Simulation summary

Compound, Space group, Case, Theory, Mean atomic volume [Å³ per atom], expt.
orthorhombic tridymite (silica), C222_1, -3% uniaxial strain along [010], PET-OMAD-S (machine-learned potential), 15.3, unstrained SiO2 (C2221): volume 15.08 Å³/atom (diffraction)
cubic Pb2V2O7 (lead pyrovanadate), Fd-3m, -, DFT-PBE, 12.6, Pb2V2O7 (P21/c): volume 14.87 Å³/atom (diffraction)